Simulation summary

[M06-SX] Ba4SnH10 [I4/m]: calculated VBM–CBM gap = 1.83 eV
[PET-OMat-S (machine-learned potential)] tetragonal Fe4Ga3Ge [P4/mmm]: G_VRH = 66.67 GPa, VRH Young's modulus = 176.9 GPa, elastic modulus C11 = 238.0 GPa, elastic modulus C12 = 140.1 GPa, elastic modulus C13 = 136.7 GPa, elastic modulus C33 = 230.8 GPa
[TASK] monoclinic BiCa2NbO6 [C2/m]: harmonic mean of the directional hole effective masses = 0.525 mₑ
[PBEsol+SOC] Ba2Fe2OSe2Br2 [I4/mmm]: magnetic moment = 0.87 μB per atom
[GGA-PBEsol] FePb4S2Te3 [I4mm]: heat of formation = -0.18 eV per atom
[r2SCAN meta-GGA] orthorhombic F5FrMnRb [Pmmm]: volume per atom = 20.8 Å³/atom
[GGA-PBEsol] orthorhombic SSeTi [I212121], +2% uniaxial deformation along [010], cell otherwise fixed: harmonic mean of the directional hole effective masses = 0.804 mₑ, ΔE vs. the undeformed cell = 0.237 meV atom⁻¹, longitudinal stress in uniaxial tension (+) or compression (−) = 0.357 GPa
[HSE06+BSE] rhombohedral FH6NSi [R3m], at 2 gigapascals: median energy of optical transitions = 8.720 eV
[HSE06 hybrid DFT] tetragonal Ba2CdNRu [P4/mmm]: compression modulus = 57 GPa
[r²SCAN+D4] C6H8N2O2 [P21/c], +1.2% biaxial strain in the (001) plane: volume per atom = 8.6 Å³/atom [measured: unstrained C6H8N2O2 (P21/c): volume = 9.13 Å³/atom (100 K, diffraction)]
[GGA-PBEsol] cubic F6SnTl2 [Fm-3m] (remark: doubtful): harmonic mean of the directional hole effective masses = 1.335 mₑ
[PET-MAD-S 1.6 (machine-learned potential)] monoclinic HgPbSSe [P2/m], at 1.5 gigapascals: volume per atom = 25.5 Å³/atom